Simulation summary

According to HSE03, Hf$_5$Nb$_4$C$_6$ [#1] has a calculated band-gap energy of 0.00 eV.
At the r2SCAN+SOC level, a Ti$_\text{Al}^{0}$ center (next to 8 Al and 4 Mo) in Ti$_2$MoAl$_5$ [#123] (32 atoms/cell) shows a DOS within ~0.4 eV of E$_F$ of 0.613 states/eV per atom.
At the r2SCAN-L level, Sn$_4$Ge$_4$Se$_5$Te$_3$ [#6] (remark: doubtful: it includes the strain energy of another functional's geometry) shows a ΔE$_f$ of -0.25 eV/atom.
At the PBEsol+D3 level, a V$_\text{Cd}^{0}$ center (next to 3 S and 1 Te) in Cd$_4$HgS$_3$Te$_2$ [#8] (30 atoms/cell) shows a maximum spin magnetic moment on a single atom of 0.002 μB.
At the DFT (PBEsol) level, the Nb$_4$InC$_2$P(11$\bar{2}$0) surface [#187] (slab thickness = 8.0 Å) shows a DOS within ~0.2 eV of E$_F$ of 0.662 states/eV per atom.
According to DFT (PBEsol), a V$_\text{Au}^{0}$ center (next to 1 Au, 4 Cu, 4 Sb and 1 Sn) in Au$_2$Cu$_2$SnSb [#107] (30-atom supercell, referenced to the pure elements) has an E$_f$ of 0.74 eV.
According to DFT (PBEsol), a Zn$_\text{Cu}$ center (next to 6 Cu, 3 Mg and 3 Sr) in SrMg$_3$Cu$_8$ [#156] (site fraction 1/24) has a DOS within ~0.4 eV of E$_F$ of 0.375 states/eV per atom.
According to DFT (r2SCAN), Si substituting for As (next to 4 Al) in Al2BP2As [P3m1] (1 in 8) (remark: doubtful: the moment doesn't fit the electron count, so bands are partly filled on this k-mesh) has a net spin magnetic moment per cell of 0.556 μB and a maximum spin magnetic moment on a single atom of 0.141 μB.
According to DFT (r2SCAN), BiAs$_2$S$_4$ [#1] has a unit-cell parameter a of 7.108 Å, a unit-cell parameter b of 7.513 Å and a c-axis lattice parameter of 8.022 Å.
According to r2SCAN+rVV10, Pt$_2$Ni$_2$Cu$_5$Al [#5] (remark: doubtful: it includes the strain energy of another functional's geometry) has a ΔE$_f$ of -0.20 eV/atom.
At the hybrid DFT (HSE06) level, the (10-10) surface of Cd6SSe5 [P31m] (12.8 Å film) shows an IP of 6.39 eV.
Experimentally, CaAlSiN3 (orthorhombic, Cmc21) has a band gap of 4.91 eV. At the GW (G₀W₀@r2SCAN) level, calcium aluminum silicon nitride [#4] shows a calculated largest energy gap near the Fermi level of 5.253 eV and a calculated HOMO-LUMO gap of 5.253 eV.
According to HSE06+D3, a sheet of ScSbSe3 [P21/m] (2 layers) has an average nearest-neighbor distance of 2.667 Å, a geometric thickness (center to center of the outermost atoms) of 16.44 Å and a mean layer spacing of 9.839 Å.
In the lab, CsPb2Cl5 (tetragonal layered, I4/mcm) shows a bulk modulus of 13.1 GPa (single crystal, 300 K, high-pressure single-crystal X-ray diffraction). According to PET-OMAD-S+D3(BJ) (machine-learned potential), CsPb$_2$Cl$_5$ [#71] has an incompressibility of 27 GPa.
At the DFT (LDA) level, a neutral Se vacancy (site 2 of 4) in WVS2Se2 [P1] (24-atom cell, from the pure elements) (remark: doubtful: it includes the strain energy of another functional's geometry) shows an E$_f$ of 2.83 eV.
According to DFT (r2SCAN), Ni substituting for Co (site 8 of 9) in Co9Ag7 [P3m1] (3.7% Ni) has a DOS within ~0.4 eV of E$_F$ of 0.661 states/eV per atom, a spin polarization near E$_F$ of -60.05 %, a net spin magnetic moment per cell of 49.33 μB and a maximum spin magnetic moment on a single atom of 1.995 μB.